DFT results

Q: What does DFT-PBEsol give for CaSn₂Bi₂ (space group R3̄m) (-1% biaxial strain in the (10-10) plane)?
A: The volume is 31 Å³/atom.

Task: estimate the DFT (r2SCAN) result for TlMnF3 (space group Pm-3m).
Answer: volume 15 Å³/atom

Task: estimate the DFT (r2SCAN) result for FePdS₂ (space group P6̄m2) (-1% uniaxial strain along [0001]) (remark: doubtful).
Answer: volume 16 Å³/atom

Task: estimate the PET-OMat-S (machine-learned potential) result for Ba3Ag2P4 (space group C2/m).
Answer: volume 26 Å³/atom

Q: What does MACE-MPA-0 (machine-learned potential) give for HfZrCu2Ga2 (space group P-6m2) (-0.5% uniaxial strain along [0001])?
A: The volume is 16 Å³/atom.

Task: estimate the DFT (r2SCAN) result for PbHg₃STe₃ (space group Pmm2).
Answer: volume 36 Å³/atom

Task: estimate the DFT-PBEsol result for Er₂Pt₂In (space group P4/mbm).
Answer: volume 21 Å³/atom

Task: estimate the DFT-PBEsol result for Zn₈Pb (space group I4/mmm).
Answer: volume 16 Å³/atom

Q: What does HSE06+D3 give for C₁₂H₉NOS₂ (space group P2₁/c) (at 2 GPa)?
A: The volume is 10 Å³/atom.
As measured, C12H9NOS2 (P21/c) at ambient pressure has a volume of 11.04 Å³/atom (100 K, diffraction).

Q: What does HSEsol give for PdTe (palladium monotelluride) (space group P6₃mc) (remark: doubtful: it relaxed to a cell whose proportions differ from the given one's by over 8%)?
A: The volume is 24 Å³/atom.
Experiment gives PdTe (P63/mmc) a volume of 21.17 Å³/atom (diffraction).

Task: estimate the hybrid DFT (HSE06) result for Sc₂AuAl (space group P4/mmm).
Answer: volume 20 Å³/atom

Q: What does r2SCAN+rVV10 give for Pb2HgS2Cl2 (space group C2/m)?
A: The volume is 28 Å³/atom.

Task: estimate the DFT (r2SCAN) result for YbPd₂Pt (space group P4/mmm) (-1.6% biaxial strain in the (001) plane) (remark: doubtful).
Answer: volume 17 Å³/atom

Q: What does DFT (r2SCAN) give for BaIrO₂ (space group Cmcm) (+1% biaxial strain in the (010) plane)?
A: The volume is 17 Å³/atom.

Task: estimate the DFT-PBEsol result for La3MnAlS7 (space group P63) (no spin).
Answer: volume 21 Å³/atom

Q: What does HISS give for Y₂RePt₃Si₄ (space group P4̄m2) (+3% biaxial strain in the (001) plane)?
A: The volume is 17 Å³/atom.

Q: What does PET-OMat-S+D3(BJ) (machine-learned potential) give for ordered Mg₂SeI₁.₅Br₀.₅ (space group Cm)?
A: The volume is 27 Å³/atom.

Task: estimate the HSE06+D3(BJ) result for Ti₂PtS₆ (space group C2/m) (at 6 GPa).
Answer: volume 17 Å³/atom

Task: estimate the DFT (r2SCAN) result for NbFeAs (space group P6̄2m) (remark: not the ground state; doubtful: it relaxed to a cell whose proportions differ from the given one's by over 8%).
Answer: volume 15 Å³/atom

Task: estimate the hybrid DFT (HSE06) result for In2GaAlN4 (space group Amm2) (+1% uniaxial strain along [100]).
Answer: volume 13 Å³/atom

Q: What does DFT (r2SCAN) give for BaNa₂GeSSe₃ (space group P1)?
A: The volume is 26 Å³/atom.

Task: estimate the PET-OMat-S (machine-learned potential) result for Sc₂FeRuCo₄C₂ (space group I4/mmm).
Answer: volume 12 Å³/atom

Task: estimate the r2SCANh result for SrOsF6 (space group R-3m).
Answer: volume 13 Å³/atom

Q: What does PET-OMat-S (machine-learned potential) give for MnOsSi₂ (space group P2₁) (at 3 GPa)?
A: The volume is 12 Å³/atom.